First-principles data

orthorhombic ZnAlON (#29); r²SCANh; static relative permittivity 8.4
zircon-type lutetium arsenate; DFT-HSE06; static relative permittivity 9.4
tetragonal LiMgBN2 (#119); r²SCANh; static relative permittivity 5.2
tetragonal WMo2O6 (#136); r²SCAN+U, with PBEsol+U's ε∞; static relative permittivity 18.0
ilmenite cadmium titanate (#148); DFT-HSE06; static relative permittivity 21.2 [observed: static permittivity = 20 (powder, along c, infrared reflectance)]
triclinic CuHgMn2O6 (#2); r²SCAN+U, with HSE06's ε∞; static relative permittivity 16.3
hexagonal Bi2Si3O9 (#176); DFT-r2SCAN; static relative permittivity 9.8
orthorhombic Gd3FeO6 (#36); r²SCAN, with HSE06's ε∞; static relative permittivity 14.9
tetragonal CuMg2InSe4 (#121); r²SCANh; static relative permittivity 8.2
monoclinic Sr2SiS4 (#4); r²SCANh; static relative permittivity 13.6
PbTaF7 (P21/m); PBE0; static relative permittivity 27.1
monoclinic Ag2BeSiS4 (#7); r²SCAN+rVV10; static relative permittivity 8.2
Cs2Hg3I8 (Cm); r²SCAN+rVV10; static relative permittivity 9.2
monoclinic MnGa4O8 (#12); r²SCAN, with HSE06's ε∞; static relative permittivity 12.0
Mg2CdTe3 (Cc); HSEsol; static relative permittivity 8.0
β-aluminum titanate (#63); DFT-HSE06; static relative permittivity 14.5